Calculated properties

In the lab, CePt5 (P6/mmm) shows a volume of 18.19 Å³/atom (diffraction).
Q: What does GGA-PBEsol give for CePt<sub>5</sub> (space group #191)?
A: The mean atomic volume is 17.9 Å³ per atom.

Task: estimate the HSE result for WFe<sub>4</sub> (space group #69).
Answer: mean atomic volume 13.1 Å³ per atom

Task: estimate the GGA-PBEsol result for NaLiBe2As2 (space group P-3m1).
Answer: mean atomic volume 16.6 Å³ per atom

Task: estimate the PET-OMAD-S (machine-learned potential) result for In<sub>5</sub>As<sub>4</sub>Sb (space group #160) (2 GPa).
Answer: mean atomic volume 28.4 Å³ per atom